Calculated properties

r2SCAN meta-GGA gives trigonal Ni3CoSiGe in No. 156 (at 3 GPa) a cell parameter a of 3.889 Å, a c lattice constant of 4.960 Å, a volumetric mass density of 8.579 g/cm³, a mean nearest-neighbour distance of 2.313 Å, a minimum first-shell distance around Co of 2.436 Å and a longest Co bond length in the first coordination shell of 2.616 Å. r2SCAN meta-GGA predicts that monoclinic Cu2GeS3 in No. 9 has a cell parameter a of 6.420 Å, a lattice constant b of 11.21 Å, a c lattice constant of 6.441 Å, a volumetric mass density of 4.485 g/cm³, a mean nearest-neighbour distance of 2.246 Å and a β (conventional cell) of 109.0 °. When Cu2GeS3 (Cc) is measured, a = 5.3 Å (on the paper's own axes) and the density is 4.36 g/cm³. r2SCAN meta-GGA gives orthorhombic zirconium boride (Zr2B3) in No. 63 a cell parameter a of 3.540 Å, a lattice constant b of 20.43 Å, a c lattice constant of 3.198 Å, a volumetric mass density of 6.171 g/cm³, a mean nearest-neighbour distance of 2.125 Å and a minimum first-shell distance around B of 1.844 Å. HSE06 hybrid DFT gives Zn2Hg2SSe3 in P3m1 (+0.8% biaxial strain in the (0001) plane) a cell parameter a of 4.178 Å, a c lattice constant of 13.58 Å, a volumetric mass density of 6.479 g/cm³, a mean nearest-neighbour distance of 2.486 Å, a minimum first-shell distance around S of 2.348 Å and a longest S bond length in the first coordination shell of 2.573 Å. DFT (PBEsol) predicts that rhombohedral Mn-Cu-Sn compound MnCu4Sn in No. 160 has a cell parameter a of 4.845 Å, a c lattice constant of 11.93 Å, a volumetric mass density of 8.786 g/cm³ and a mean nearest-neighbour distance of 2.556 Å. r2SCAN meta-GGA predicts that monoclinic scandium tantalum carbide (Sc2TaC2) in No. 15 (-1% biaxial strain in the (001) plane) has a cell parameter a of 5.530 Å, a lattice constant b of 9.676 Å, a c lattice constant of 5.617 Å, a volumetric mass density of 6.836 g/cm³, a mean nearest-neighbour distance of 2.174 Å and a minimum first-shell distance around C of 2.079 Å. r2SCAN meta-GGA gives triclinic Al2AgCuS2Te2 in No. 1 (P1 order with 67% unlike pairs) a cell parameter a of 5.806 Å, a lattice constant b of 5.846 Å, a c lattice constant of 6.868 Å, a volumetric mass density of 4.727 g/cm³ and a mean nearest-neighbour distance of 2.402 Å. r2SCAN meta-GGA gives rhombohedral ScGe3O6H3 in No. 160 (at 1.5 GPa) a cell parameter a of 11.23 Å, a c lattice constant of 4.706 Å, a volumetric mass density of 3.506 g/cm³, a mean nearest-neighbour distance of 1.404 Å, a minimum first-shell distance around Sc of 2.012 Å and a longest Sc bond length in the first coordination shell of 2.253 Å. r2SCAN meta-GGA predicts that In2BiSb in P-4m2 has a cell parameter a of 4.713 Å, a c lattice constant of 6.645 Å, a volumetric mass density of 6.304 g/cm³ and a mean nearest-neighbour distance of 2.871 Å. HSE06 hybrid DFT gives rhombohedral ordered Cd0.4Hg0.6S in No. 160 (+2.4% uniaxial strain along [1-100]) a cell parameter a of 4.247 Å, a c lattice constant of 50.91 Å, a volumetric mass density of 6.295 g/cm³, a mean nearest-neighbour distance of 2.564 Å, a minimum first-shell distance around Hg of 2.570 Å and a longest Hg bond length in the first coordination shell of 2.574 Å. r2SCAN meta-GGA predicts that cubic calcium ruthenium oxide (Ca2Ru2O7) in No. 227 has a cell parameter a of 10.18 Å, a volumetric mass density of 4.965 g/cm³ and a mean nearest-neighbour distance of 2.002 Å. Measurements on Ca2Ru2O7 (Fd-3m) find a = 10.197 Å (cubic pyrochlore, single crystal, 300 K, single-crystal X-ray diffraction). HSE06+D3 gives triclinic C6H8N10O10 in No. 2 (at 1.5 GPa) a cell parameter a of 6.568 Å, a lattice constant b of 6.622 Å, a c lattice constant of 7.944 Å, a volumetric mass density of 1.979 g/cm³, a mean nearest-neighbour distance of 1.201 Å and a minimum first-shell distance around H of 1.019 Å. As measured, C6H8N10O10 (P-1) has a = 6.713, b = 6.77, c = 8.138 Å (173 K, X-ray diffraction, on the paper's own axes). r2SCAN+D3(BJ) gives monoclinic C4H4N8O2 in No. 14 (at 6 GPa) a cell parameter a of 7.334 Å, a lattice constant b of 6.073 Å, a c lattice constant of 7.171 Å, a volumetric mass density of 2.208 g/cm³, a mean nearest-neighbour distance of 1.167 Å and a minimum first-shell distance around C of 1.070 Å. In experiments on C4H4N8O2 (P21/c), a = 7.581, b = 6.325, c = 7.891 Å (single crystal, 153 K, single-crystal X-ray diffraction, on the paper's own axes). r2SCAN meta-GGA gives tetragonal calcium nickel oxide (CaNiO2) in No. 123 (at 4 GPa) a cell parameter a of 3.738 Å, a c lattice constant of 3.158 Å, a volumetric mass density of 4.921 g/cm³, a mean nearest-neighbour distance of 2.013 Å, a minimum first-shell distance around Ca of 2.447 Å and a longest Ca bond length in the first coordination shell of 2.447 Å. r2SCAN meta-GGA gives tetragonal Pd-In compound Pd7In in No. 139 (at 2.5 GPa) a cell parameter a of 3.933 Å, a c lattice constant of 15.80 Å, a volumetric mass density of 11.68 g/cm³, a mean nearest-neighbour distance of 2.770 Å, a minimum first-shell distance around In of 2.781 Å and a longest In bond length in the first coordination shell of 2.803 Å. r2SCAN+D3(BJ) gives TiMo3SSe7 in Cm (at 1 GPa) a cell parameter a of 25.79 Å, a lattice constant b of 3.306 Å, a c lattice constant of 5.764 Å, a volumetric mass density of 6.382 g/cm³, a mean nearest-neighbour distance of 2.490 Å and a minimum first-shell distance around Se of 2.520 Å. r2SCAN meta-GGA gives MgMn2Hg2Te5 in Cm (spins ferromagnetic) a cell parameter a of 15.08 Å, a lattice constant b of 4.594 Å, a c lattice constant of 11.18 Å, a volumetric mass density of 5.787 g/cm³, a mean nearest-neighbour distance of 2.767 Å and a β (conventional cell) of 119.5 °. DFT (PBEsol) gives orthorhombic lanthanum cerium copper oxide (La3CeCu2O8) in No. 38 a cell parameter a of 5.607 Å, a lattice constant b of 5.610 Å, a c lattice constant of 12.11 Å, a volumetric mass density of 7.080 g/cm³, a mean nearest-neighbour distance of 2.168 Å and a minimum first-shell distance around Ce of 2.257 Å. r2SCAN meta-GGA gives Ga5P3As2 in C2 (-1% biaxial strain in the (010) plane) a cell parameter a of 12.25 Å, a lattice constant b of 5.580 Å, a c lattice constant of 8.663 Å, a volumetric mass density of 4.689 g/cm³, a mean nearest-neighbour distance of 2.370 Å and a minimum first-shell distance around P of 2.354 Å. HSE06 hybrid DFT predicts that orthorhombic cesium sodium hafnium sulfide (Cs2Na2HfS4) in No. 21 has a cell parameter a of 6.676 Å, a lattice constant b of 14.19 Å, a c lattice constant of 6.648 Å, a volumetric mass density of 3.262 g/cm³ and a mean nearest-neighbour distance of 2.764 Å. r2SCAN meta-GGA predicts that monoclinic ordered BaIrAl3.5In0.5 in No. 10 has a cell parameter a of 7.865 Å, a lattice constant b of 4.137 Å, a c lattice constant of 8.255 Å, a volumetric mass density of 5.969 g/cm³, a mean nearest-neighbour distance of 2.689 Å and a β (conventional cell) of 94.13 °. r2SCAN meta-GGA gives rutile-type WO2 a cell parameter a of 4.979 Å, a c lattice constant of 2.686 Å, a volumetric mass density of 10.77 g/cm³, a mean nearest-neighbour distance of 1.970 Å, a minimum first-shell distance around O of 1.970 Å and a longest O bond length in the first coordination shell of 2.052 Å. In experiments on WO2 (MoO2 type, monoclinic, P21/c), the density is 10.82 g/cm³ (X-ray). r2SCAN meta-GGA gives monoclinic Ge2SnTe4 in No. 12 (-0.8% biaxial strain in the (001) plane) a cell parameter a of 15.83 Å, a lattice constant b of 4.074 Å, a c lattice constant of 7.295 Å, a volumetric mass density of 6.094 g/cm³, a mean nearest-neighbour distance of 2.898 Å and a minimum first-shell distance around Te of 2.819 Å. r2SCAN meta-GGA predicts that α-SrSi2 has a cell parameter a of 6.540 Å, a volumetric mass density of 3.415 g/cm³ and a mean nearest-neighbour distance of 2.682 Å. In the lab, it shows a = 6.54 Å (SrSi2 type) and a density of 3.35 g/cm³ (cubic). r2SCAN+D3(BJ) gives trigonal tin zinc selenide (SnZnSe2) in No. 156 (at 4 GPa) a cell parameter a of 3.916 Å, a c lattice constant of 14.91 Å, a volumetric mass density of 5.735 g/cm³, a mean nearest-neighbour distance of 2.513 Å, a minimum first-shell distance around Se of 2.324 Å and a longest Se bond length in the first coordination shell of 2.700 Å. HSE06 hybrid DFT predicts that hexagonal ordered Cd0.5Zn0.5S0.5Se0.5 in No. 186 has a cell parameter a of 4.093 Å, a c lattice constant of 13.39 Å, a volumetric mass density of 4.937 g/cm³, a mean nearest-neighbour distance of 2.426 Å, a minimum first-shell distance around Cd of 2.531 Å and a longest Cd bond length in the first coordination shell of 2.654 Å. r2SCAN meta-GGA gives CsCl-type SnTe (at 8 GPa) a cell parameter a of 3.711 Å, a volumetric mass density of 8.000 g/cm³, a mean nearest-neighbour distance of 3.214 Å, a minimum first-shell distance around Te of 3.214 Å, a longest Te bond length in the first coordination shell of 3.214 Å and a relative volume change of -12.67 %. Measurements on SnTe (Fm-3m) at ambient pressure find a density of 6.478 g/cm³. r2SCAN meta-GGA gives MoP in P63/mmc (-1% biaxial strain in the (0001) plane) a cell parameter a of 3.198 Å, a c lattice constant of 6.444 Å, a volumetric mass density of 7.387 g/cm³, a mean nearest-neighbour distance of 2.450 Å, a minimum first-shell distance around Mo of 2.450 Å and a longest Mo bond length in the first coordination shell of 2.450 Å. Measurements on unstrained MoP (P-6m2) find a density of 7.34 g/cm³. DFT (PBEsol) gives rhombohedral lithium iron tin oxide (LiFeSn2O6) in No. 146 (spins parallel) a cell parameter a of 5.227 Å, a c lattice constant of 14.06 Å, a volumetric mass density of 5.932 g/cm³ and a mean nearest-neighbour distance of 1.980 Å. r2SCAN meta-GGA predicts that monoclinic Ba-Mg-Ag-Sn compound Ba4MgAgSn4 in No. 8 has a cell parameter a of 12.35 Å, a lattice constant b of 5.176 Å, a c lattice constant of 12.50 Å, a volumetric mass density of 5.509 g/cm³, a mean nearest-neighbour distance of 3.209 Å and a β (conventional cell) of 119.3 °. DFT (PBEsol) predicts that Cs2TeO3 in P321 has a cell parameter a of 6.756 Å, a c lattice constant of 7.869 Å, a volumetric mass density of 4.713 g/cm³ and a mean nearest-neighbour distance of 2.270 Å. Experimentally, Cs2TeO3 (P321) has a = 6.79, c = 7.972 Å. DFT (PBEsol) predicts that tetragonal yttrium manganese iron germanide (YMnFeGe2) in No. 119 (-0.75% biaxial strain in the (001) plane) has a cell parameter a of 3.859 Å, a c lattice constant of 10.56 Å, a volumetric mass density of 7.286 g/cm³, a mean nearest-neighbour distance of 2.492 Å, a minimum first-shell distance around Fe of 2.362 Å and a longest Fe bond length in the first coordination shell of 2.362 Å.